Computed values

Within r2SCAN meta-GGA, orthorhombic Ba3Sb2O [Pbam, no. 55] is found to have a calculated density of 5.43 g/cm^3, an energy relative to the most stable decomposition products of -22 meV atom⁻¹ and a cohesive energy of 4.10 eV per atom.

Within HSE06 hybrid DFT, rhombohedral Ca4IrO6 [R-3c, no. 167] is found to have a theoretical band-gap energy of 1.36 eV.

Mg2CoIr5B2 [P4/mbm] was studied in r2SCAN meta-GGA, where its enthalpy of formation equals -0.44 eV per atom.

the orthorhombic LaNiIn4 (110) surface [Cmcm, no. 63] (NSP calculation) was studied in r2SCAN meta-GGA, where its E_vac − EF equals 3.59 eV.

wadsleyite (Mg2SiO4) [Imma, no. 74] was studied in HSE06 hybrid DFT, where its theoretical band-gap energy equals 6.63 eV. Measurements on Mg2SiO4 (forsterite, Pnma) find a band gap of 8.8 eV.

Within r²SCAN+rVV10, the (100) surface of SiAs4Se8 [F-43m] is found to have a surface energy per unit area of 0.26 J m⁻².

Within r²SCAN+U, Magnéli phase V6O11 is found to have a theoretical band-gap energy of 0.39 eV.

hexagonal Cr2GaC [P63/mmc, no. 194] was studied in r2SCAN meta-GGA, where its incompressibility equals 145 GPa. In the lab, it shows a bulk modulus of 188 GPa (powder, synchrotron XRD in a diamond anvil cell to 50 GPa).

Within HSE06 hybrid DFT, MgZn2Te3 [Cc] is found to have a theoretical minimum direct band gap of 2.59 eV and a theoretical band-gap energy (incl. SOC) of 2.29 eV.

the tetragonal Zr2Co2Zn (211) surface [P4/mbm, no. 127] was studied in r2SCAN meta-GGA, where its surface energy per unit area equals 1.88 J m⁻².

CaLa2CoO6 [P21/c] was studied in r²SCAN+rVV10, where its calculated density equals 6.20 g/cm^3 and its cohesive energy equals 6.16 eV per atom.

SrH(OH) [P4/nmm] was studied in r2SCAN meta-GGA, where its incompressibility equals 57 GPa.